Simulation summary

H2NiO3Sr3 [P4/mmm], double counting: following, kelvin: 600 | PBEsol+DMFT at 600 K, paramagnetic | paramagnet's gap by DMFT 0.0 eV | mass enhancement by DMFT 2.1 | electronic heat capacity coefficient γ by DMFT, per formula unit 6.5 mJ/(mol K²) | paramagnet's largest lasting local moment along one axis by DMFT 0.4 μB | largest instantaneous local moment along one axis by DMFT 1.10 μB
O6Sr2TaTi [I4/m] | r²SCAN | magnetic moment 0.00 μB/atom
Pt4Si4SrY [P4mm] | r²SCAN | magnetic moment 0.00 μB/atom
AgHg2InTe4 [I-42m] | r2SCAN+rVV10 | shear modulus 13 GPa | Young's modulus 36 GPa
SrNi5Sb3 [Cmcm] | r²SCAN | density 7.75 g/cm³ | energy above competing phases 7 meV/atom | cohesive energy 4.00 eV/atom | states at Fermi level 0.51 per eV per atom
HfO6Pb2Ti [Cm] | HSE | formation energy -2.46 eV/atom
BrCu6I5 [P3m1] | r2SCAN+D3 | density 5.97 g/cm³ | energy above competing phases 7 meV/atom
Tl2PbBr4 [Pbam] | r2SCAN+rVV10 | theoretical least direct gap 3.07 eV
Ba2Cr2CsF11 [I4/mmm] | r2SCAN+U | volume 17.2 Å³/atom [lab value: volume 17.24 Å³/atom (293 K, diffraction)]
MoCl3 [R-3c] | r2SCAN+U+rVV10 (remark: the magnetic order is undecided) | largest atomic moment 2.19 μB | magnetisation 0.39 T | lead of parallel spins over the best other order 0.0 meV per magnetic atom
Fe3GeTe2V [P63/mmc] | r2SCAN+rVV10 | magnetic moment 0.74 μB/atom
CCs4N2Pt [C2/m], spin-unpolarized | r²SCAN | theoretical band gap 1.67 eV